AgCuO2 (R-3m): calculated and measured properties

Volume: calculated: DFT-r2SCAN 11.7 Å³/atom; r2SCAN+U 11.71 Å³/atom | measured: 12.39 Å³/atom (diffraction)